Calculated properties

When NaBeSb (P63/mmc) is measured, the volume is 23.10 Å³/atom (diffraction). Within HSE, NaBeSb [P63/mmc] is found to have a V/N of 23 Å³/atom. orthorhombic Ag₂ZnSiS₂Te₂ [Fmm2] was studied in HSE, where its calculated energy band gap equals 0.7 eV. Within GGA-PBEsol, tetragonal ordered Mg₀.₂Cd₀.₈S [I4̄] is found to have a heat of formation of -0.8 eV atom⁻¹. A neutral Se-on-Ga antisite defect in cubic Cr₂GaSe₄ [Fd3̄m] (28-atom cell, chemical potentials of the pure elements) was studied in r²SCAN (remark: doubtful: it includes the strain energy of another functional's geometry), where its formation energy equals 2.1 eV. Within HSE06+D3, a 2D sheet of orthorhombic InSbSe₃ [Cmc2₁] (2 layers thick) is found to have an E_vac − E_CBM of 4.6 eV. tetragonal ordered K₀.₅Na₀.₅LaSn₂O₆ [I4/mmm] was studied in MACE-MPA-0 (machine-learned potential), where its highest phonon frequency at q = 0 for the cell used in the calculation equals 750.6 cm-1. a trigonal CaZn₂Sb₂(101̄1) slab [P3̄m1] (13.6 Å slab) was studied in PET-MAD-S 1.6 (machine-learned potential), where its surface energy per unit area equals 0.4 J m-2. Within PET-OMat-S (machine-learned potential), rhombohedral Zr₂NiIr₃ [R3̄m] is found to have a V/N of 16 Å³/atom. A 2D sheet of monoclinic ordered SnS₁.₅Te₀.₅ [C2/m] (2 layers thick) was studied in rev-vdW-DF2, where its E_vac − E_CBM equals 5.6 eV. A Ti substitutional on Bi in monoclinic LaIn₂BiTe₄ [P2/m] (1 of 4 replaced) was studied in HSE (remark: doubtful: the moment doesn't fit the electron count, so bands are partly filled on this k-mesh), where its net μ_spin per cell equals 2 Bohr magnetons and its highest spin magnetic moment among all atomic sites equals 1.377 Bohr magnetons. Within HSE, an I substitutional on Te in tetragonal Cu₂CdSnTe₄ [I4̄2m] (1 of 16 replaced) (remark: doubtful: it includes the strain energy of another functional's geometry) is found to have a substitution energy of 0.6 eV. Zn substituting for Li in LiScTi2O6 [Pmc21] (1 in 4) was studied in r²SCAN, where its net μ_spin per cell equals 1 Bohr magnetons and its highest spin magnetic moment among all atomic sites equals 0.144 Bohr magnetons. orthorhombic ordered Cd₀.₂₅Mg₀.₆₂₅Zn₀.₁₂₅Te [Amm2] was studied in GGA-PBEsol, where its V/N equals 33 Å³/atom. Within MACE-MPA-0 (machine-learned potential), the (110) surface of Co2NiAg [P4mm] (3.7 Å film) is found to have a surface energy per unit area of 1.7 J m-2. a monoclinic Pb₅CdS₆(010) slab [C2/m] (12.3 Å slab) was studied in HISS, where its E_vac − E_CBM equals 3.1 eV. Within r²SCAN, hexagonal RbK₅AsBi [P6̄m2] is found to have a heat of formation of -0.4 eV atom⁻¹. Within DFT-LDA, a 2D sheet of hexagonal SnZnSeTe [P6₃mc] (1-layer-thick film) (remark: doubtful) is found to have an E_vac − E_CBM of 4.9 eV. Within HSEsol, the (100) surface of Hg2ZnSTe2 [I-4m2] (8.7 Å film) is found to have a calculated energy band gap of 1.3 eV. Within HISS, the (110) surface of Ga2SiSe [I-42d] (4.0 Å film) is found to have a calculated energy band gap of 2.2 eV. A neutral F vacancy (3-fold site) in monoclinic BaSr₂ZnF₈ [P2/m] (36-site supercell) was studied in r²SCAN, where its average outward movement of the atoms coordinating the defect site equals 0.048 angstrom and its largest atomic shift in the host crystal equals 0.517 angstrom. A Ta substitutional on Ga in β-CoGa (1 of 16 replaced) was studied in GGA-PBEsol, where its density of electronic states g(E) within roughly 0.4 eV on either side of the Fermi level equals 0.584 states/eV per atom, its spin polarization ratio near the Fermi energy equals 14.93 %, its net μ_spin per cell equals 3.769 Bohr magnetons and its highest spin magnetic moment among all atomic sites equals 0.296 Bohr magnetons. Cd3Zn2S5 [Imm2] was studied in r²SCAN, where its lattice parameter a equals 3.988 angstrom, its unit-cell edge length b equals 20.04 angstrom and its cell parameter along the c axis equals 5.726 angstrom. The (010) surface of MnFeS3 [P21/m] (6.5 Å film) was studied in HSE, where its magnetic moment per atom equals 1.0 Bohr magnetons per atom. Within HSE, a Ni substitutional on Ti in spinel MgTi₂O₄ (25% Ni doping) is found to have a density of electronic states g(E) within roughly 0.4 eV on either side of the Fermi level of 0.082 states/eV per atom, a spin polarization ratio near the Fermi energy of 99.99 %, a net μ_spin per cell of 4 Bohr magnetons and a highest spin magnetic moment among all atomic sites of 1.730 Bohr magnetons. a tetragonal LaYInGa(110) slab [P4mm] (10.4 Å slab) was studied in GGA-PBEsol, where its E_vac − E_F equals 3.2 eV. A neutral Mo-on-Ir antisite defect in cubic MoCr₄Ir [F4̄3m] (24-atom cell, chemical potentials of the pure elements) was studied in PET-OMat-S (machine-learned potential), where its formation energy equals 0.4 eV. Within MS-PBEl, a neutral Ga vacancy (site 2 of 4) in In4Ga4Se7Te [P1] (32-atom cell, from the pure elements) (remark: doubtful: it includes the strain energy of another functional's geometry) is found to have a formation energy of 2.0 eV. a tetragonal Ir₃PtAl₄(110) slab [P4/mmm] (8.2 Å slab) was studied in r2SCAN+SOC, where its density of electronic states g(E) within roughly 0.2 eV on either side of the Fermi level equals 0.476 states/eV per atom. Within r2SCAN+D3(BJ), Ti2NbMoSe8 [P1] is found to have a density of electronic states g(E) within roughly 0.4 eV on either side of the Fermi level of 0.454 states/eV per atom. Within HSE, cubic Mg₄Pt₄Zn₃In [P4̄3m] is found to have a heat of formation of -0.6 eV atom⁻¹. Within DFT-LDA, an Al substitutional on Sn (site 4 of 4) in trigonal ordered SnS₁.₅Se₀.₂₅Te₀.₂₅ [P3m1] (1 of 16 replaced) (remark: doubtful: it includes the strain energy of another functional's geometry) is found to have a substitution energy of -1.0 eV. Within r2SCAN+D3(BJ), a neutral O vacancy (1-fold site) in monoclinic C₂BiO₃ [C2/m] (36-atom cell, chemical potentials of the pure elements) is found to have a formation energy of 4.0 eV.